Computed values

## cubic lithium sulfide
SCAN results
formation energy: -1.53 eV per atom
observed: formation enthalpy -441.4 kJ/mol (298.15 K)

## dicalcium cuprate [Immm, No. 71]
r2SCAN0 results
bulk modulus: 131 GPa

## bixbyite indium oxide
AM05 results
volume: 13.1 Å³ per atom
observed: volume 12.94 Å³/atom (diffraction)

## LaAu [Pnma]
r2SCAN+D4 results
lattice constant a: 7.606 Å
lattice constant b: 4.855 Å
lattice constant c: 5.915 Å
observed: a = 7.605 Å (single crystal, 295 K, single-crystal X-ray diffraction, on the paper's own axes)

## In2BP3O12 [P6_3/m, No. 176], r²SCAN-relaxed geometry
LC-ωPBE results
computed band gap: 11.95 eV

## monoclinic nickel diphosphide
HSE06 results
computed band gap: 1.20 eV
observed: optical gap 0.73 eV (298 K)

## B2 TiCo
BLYP results
elastic constant C33: 233 GPa
elastic constant C44: 54.4 GPa
elastic constant C66: 54.4 GPa
observed: C44 68 GPa (rectangular parallelepiped resonance)

## A15 Cr3Ga
revPBE+D3 results
volume: 11.6 Å³ per atom
observed: volume 12.58 Å³/atom (diffraction)

## Cs3Nb2AsSe11 [Cc], on the r2SCAN+rVV10 structure
TASK results
computed least direct gap: 1.83 eV

## Ba2GdInSe5 [Cmc2_1, No. 36]
B3LYP results
computed band gap: 2.38 eV
observed: band gap 2.24 eV (diffuse reflectance)

## rocksalt zirconium carbide
vdW-DF2 results
bulk modulus: 199 GPa
observed: bulk modulus 220 GPa (single crystal, 298 K)

## CsCdAuS2 [Cmme, No. 67], geometry optimized at the r²SCAN+rVV10 level
r2SCAN0 results
computed band gap: 4.01 eV
observed: CsCdAuS2 (phase not stated): band gap 3.0 eV

## CuAu-I-type platinum manganese
vdW-DF-cx results
lattice constant a: 2.769 Å
lattice constant c: 3.680 Å
observed: a = 2.83, c = 3.665 Å (L1_0, primitive tetragonal cell)

## hcp Zn [P63/mmc]
SCAN results
isotropic shear modulus: 46.7 GPa
isotropic Young's modulus: 117 GPa
isotropic Poisson's ratio: 0.253
elastic constant C11: 229 GPa
elastic constant C12: 60.4 GPa
elastic constant C13: 59.6 GPa
observed: shear modulus 43.4 GPa (293 K), Young's modulus 105 GPa (rolled), Poisson's ratio 0.25 (hcp), C11 161 GPa (hexagonal, single crystal, 298 K, adiabatic), C12 34 GPa (hexagonal, single crystal, 298 K), C13 50.8 GPa (hcp, single crystal, 298 K)

## Li2In2GeSe6 [Cc, No. 9]
PBE0 results
lattice constant a: 12.860 Å
lattice constant b: 7.554 Å
lattice constant c: 12.782 Å
cell angle β: 109.70 degrees
observed: a = 12.723, b = 7.453, c = 12.67 Å (single crystal, 296 K, single-crystal diffraction, on the paper's own axes)

## CsSc(SeO3)2 [Pnma, No. 62]
PBEsol results
computed band gap: 4.24 eV
observed: optical gap 5.2 eV (298 K, UV-vis diffuse reflectance)